Computed values

Formula & Space group & Case & Functional & Result & experiment \\
\hline
SnGeSTe & Pm & +1% biaxial strain in the (100) plane & DFT-PBEsol & first-shell Sn bond distance (max.) 3.262 angstrom; strain component in the direction normal to (100) -0.772 % & - \\
tetragonal ordered In$_{0.6}$Al$_{0.4}$P & I$\bar{4}$m2, No. 119 & (001) biaxial strain, ε$_∥$ = +2%, ε$_⊥$ = 0 & HISS & calculated band gap 2.30 eV & In0.6Al0.4P (alloy, P63mc): band gap = 2.23 eV (nanostructure, 300 K, photoluminescence) \\